DFT results

CsSbP2O7 in C2
functional: DFT (r2SCAN)
volume: 18 Å³ per atom

In4Te7Se3 in Pm, no. 6
functional: r²SCAN+rVV10
volume: 32 Å³ per atom

C40 vanadium disilicide
functional: DFT (r2SCAN)
volume: 12 Å³ per atom
measured: volume = 12.82 Å³/atom (diffraction)

In6GaSnO12 in R-3, no. 148
functional: DFT (r2SCAN)
volume: 13 Å³ per atom

MgGa2HfN4 in R-3m, no. 166
functional: DFT (r2SCAN)
volume: 11 Å³ per atom

alpha-Zr5Si4
functional: DFT (r2SCAN)
volume: 18 Å³ per atom

SrLa2C6 in P21, no. 4
functional: DFT (r2SCAN)
volume: 17 Å³ per atom

manganese bismuth telluride in R-3m, no. 166
functional: r²SCAN+rVV10
volume: 32 Å³ per atom
measured: volume = 31.69 Å³/atom (diffraction)

SnAs in P63/mmc
functional: DFT (r2SCAN)
volume: 24 Å³ per atom

Cs2LiCu5Se6 in P42/nnm
functional: DFT (r2SCAN)
volume: 23 Å³ per atom

BaSiAt in I-4
functional: DFT (r2SCAN)
volume: 44 Å³ per atom

Cu2Ta2Nb2O11 in C2/c, no. 15
functional: r²SCAN+U
volume: 12 Å³ per atom

Ta9MnFe10Sb10 in P-4m2, no. 115
functional: DFT (r2SCAN)
volume: 17 Å³ per atom

Zr2NbReC4 in P63/mmc, no. 194
functional: DFT (r2SCAN)
volume: 12 Å³ per atom

AgAs2 in P21/c
functional: DFT (r2SCAN)
volume: 23 Å³ per atom

CsSnH3 in R3m
functional: r²SCAN+rVV10
volume: 22 Å³ per atom

Ra2Ni2Cu in P-3m1
functional: DFT (r2SCAN)
volume: 30 Å³ per atom

GdAu3O6 in P-3m1
functional: DFT (r2SCAN)
volume: 14 Å³ per atom

RuP3 in Im-3, no. 204
functional: DFT (r2SCAN)
volume: 16 Å³ per atom

Si3P3H in Pnma
functional: DFT (r2SCAN)
volume: 21 Å³ per atom

C10H17 in P-1, no. 2
functional: HSE06+D3
volume: 8 Å³ per atom

BaZnMoF7 in P21/c, no. 14
functional: r²SCAN+U
volume: 14 Å³ per atom

half-Heusler MgAgAs
functional: DFT (r2SCAN)
volume: 20 Å³ per atom
measured: volume = 20.25 Å³/atom (diffraction)

Tm2GaSi3 in Imm2, no. 44
functional: DFT (r2SCAN)
volume: 19 Å³ per atom

TaAlB4 in P6/mmm, no. 191
functional: r²SCAN+rVV10
volume: 9 Å³ per atom

ZnAs2 in P21/c
functional: DFT (r2SCAN)
volume: 23 Å³ per atom
measured: volume = 23.29 Å³/atom (diffraction)

Cs4NiO4 in I-4, no. 82
functional: r²SCAN+U
volume: 24 Å³ per atom

Li3Sr3La5O12 in Pm, no. 6
functional: hybrid DFT (HSE06)
volume: 14 Å³ per atom

Mg3TiNi2 in Fd-3m, no. 227
functional: DFT (r2SCAN)
volume: 16 Å³ per atom

Bi2MgTiO6 in R3
functional: hybrid DFT (HSE06)
volume: 13 Å³ per atom

BaCu2O4 in Fmmm, no. 69
functional: hybrid DFT (HSE06)
volume: 16 Å³ per atom

strontium peroxide in I4/mmm, no. 139
functional: rev-vdW-DF2
volume: 14 Å³ per atom
measured: volume = 13.76 Å³/atom (diffraction)